ordered Sc0.5Al0.5N [No. 141] was studied in PET-OMat-S (machine-learned potential), where its cell volume per atom equals 10.1 Å^3/atom.

Within DFT (PBEsol), CuCd2InS4 [I-42m] is found to have a cell volume per atom of 22.6 Å^3/atom.

Pb [Fm-3m] was studied in PET-OMAD-S (machine-learned potential), where its cell volume per atom equals 30.1 Å^3/atom. In the lab, it shows a volume of 30.33 Å³/atom (diffraction).

Within rev-vdW-DF2, Hf3Se5Te [R3] is found to have a cell volume per atom of 26.4 Å^3/atom.